| crystal | space group | system | lab value | method | remark | result |
|---|---|---|---|---|---|---|
| Ga6N5Sb | Pm, No. 6 | - | - | PBEsol | - | N(E) within ~0.4 eV of EF 0.126 states/eV per atom |
| huntite-type Fe3LaB4O12 | - | sulfur substitutional on oxygen (SO) (site 3 of 3), 8.33% S doping | - | HSE06 | not the ground state | unit cell dimension a 9.641 angstrom; cell parameter along the c axis 7.954 angstrom; average nearest-neighbor distance at the doped site 1.782 angstrom; relative change in volume per atom 5.800 % |
| SnTa2O6 | C2/m, No. 12 | - | SnTa2O6 (Cc): volume = 12.85 Å³/atom (diffraction) | r2SCAN | - | average volume per atom 14.5 Å³ per atom |
| post-perovskite MgGeO3 | Cmcm | Ru substituting for Ge, 1 in 6 | - | LDA+U | doubtful: differences from other cells or methods may come from unequal k-meshes, smearings or other settings | maximum site-projected spin moment 1.320 μB |